First-principles data

Q: What does r2SCAN meta-GGA give for Cu1 Lu3 O6 (P-1, no. 2) (uniaxially strained by -3% along [010])?
A: The cell parameter a is 3.502 angstrom, the lattice parameter b is 5.171 angstrom, the c is 6.859 angstrom, the mass density is 9.359 g/cc, the avg. NN distance rNN is 2.001 angstrom and the minimum first-shell distance around Cu is 1.837 angstrom.

Task: estimate the HSE06 hybrid DFT result for LaY3Ag2 (P4/mmm) (+3.6% uniaxial strain along [110], other dimensions held).
Answer: electronic density of states near the Fermi level (within about 0.2 eV) 0.945 states/eV per atom, strain energy 8.798 meV per atom and uniaxial stress (+ tensile, − compressive) 2.708 GPa

Q: What does MACE-MPA-0 (machine-learned potential) give for BaAuZn2Pb (I4mm) (on the lattice of BaAuZn2Ge)?
A: The GH is 9.41 GPa, the E_Hill is 27.28 GPa, the C11 is 122.0 GPa, the C12 is 63.79 GPa, the C13 is 87.10 GPa and the C33 is 101.0 GPa.

Q: What does r2SCAN meta-GGA give for B2 Ce1 Ni3 (P6/mmm, no. 191)?
A: The mean atomic volume is 11 A^3/atom.

When Pd3 Ti1 (Pm-3m) is measured, the volume is 13.94 Å³/atom (diffraction).
Task: estimate the r2SCAN meta-GGA result for Pd3 Ti1 (Pmmn, no. 59).
Answer: mean atomic volume 15 A^3/atom

Task: estimate the DFT (PBEsol) result for C4 Si1 V2 Zr1 (P3m1, no. 156).
Answer: mean atomic volume 12 A^3/atom

Task: estimate the PET-OMat-S (machine-learned potential) result for Ga1 Hg1 V1 Zn1 (Amm2, no. 38).
Answer: mean atomic volume 16 A^3/atom

Q: What does SevenNet-0 (machine-learned potential) give for Co1 Fe1 Pt6 (I4/mmm, no. 139) (remark: without LO-TO splitting)?
A: The top zone-centre optical mode is 224 cm⁻¹.

Task: estimate the SevenNet-0 (machine-learned potential) result for BaYO6I (P312).
Answer: frequency of the lowest Γ-point optical mode (negative values denote imaginary frequencies) 63.90 cm⁻¹

Q: What does r2SCAN meta-GGA give for Al1 Cr1 (I4_1/amd, no. 141)?
A: The total magnetic moment per atom is 1.6 Bohr magnetons per atom.

Q: What does r2SCAN+D3(BJ) give for C5H7N3O3 (P2_1/c, no. 14) (pressure: 2 GPa) (remark: doubtful: two programs disagree under rVV10)?
A: The cell parameter a is 3.706 angstrom and the lattice parameter b is 15.05 angstrom.

Q: What does GAM give for Al1 Cd2 Cu1 Te4 (I-42m, no. 121)?
A: The θD from elastic constants is 182.6 K.